Simulation summary

CoAu₂Ag (Pmm2, orthorhombic); EAM (force field); V/N 16 Å3/atom
AlPS₄ (I222, orthorhombic), biaxial ε∥ = +2.4%, (001) plane; LDA (remark: doubtful: it relaxed to a cell whose proportions differ from the given one's by over 8%); V/N 23 Å3/atom; vs observed: unstrained AlPS4 (P222): volume 23.99 Å³/atom (diffraction)
Sr₂CaF₆ (Immm, orthorhombic), external pressure of 10 GPa; SevenNet-l3i5 (machine-learned potential); V/N 14 Å3/atom
Sc₂O₃ (R3̄c, rhombohedral), external pressure of 10 GPa; rigid-ion Morse (force field); V/N 11 Å3/atom; vs observed: Sc2O3 (Ia-3) at ambient pressure: volume 11.89 Å³/atom (296 K, diffraction)
orthorhombic Ba2SiO4 (Pnma); PET-OMAD-S (machine-learned potential); V/N 16 Å3/atom; vs observed: volume 15.84 Å³/atom (diffraction)
tausonite (SrTiO₃); PBE+U; V/N 12 Å3/atom; vs observed: volume 11.91 Å³/atom (diffraction)
Cd₂SeTe (R3m, rhombohedral), biaxial ε∥ = +1.2%, (0001) plane; bond-order (force field); V/N 31 Å3/atom
Sn₃PtS₈ (C2/m, monoclinic); r²SCAN+rVV10; V/N 22 Å3/atom
AlB2-type HfB2 (P6/mmm); PBEsol; V/N 10 Å3/atom; vs observed: volume 9.90 Å³/atom (diffraction)
CaCuAlSb₂ (P3m1, trigonal), biaxial ε∥ = +0.75%, (0001) plane; SevenNet-0 (machine-learned potential); V/N 27 Å3/atom
InCu₇O₄ (P2/m, monoclinic), under uniaxial strain of +1% in the [001] direction; MACE-MPA-0 (machine-learned potential); V/N 14 Å3/atom
wurtzite InSb (P63mc), +3.6% uniaxial strain along [11-20]; revPBE; V/N 38 Å3/atom; vs observed: unstrained InSb (F-43m): volume 33.98 Å³/atom (diffraction)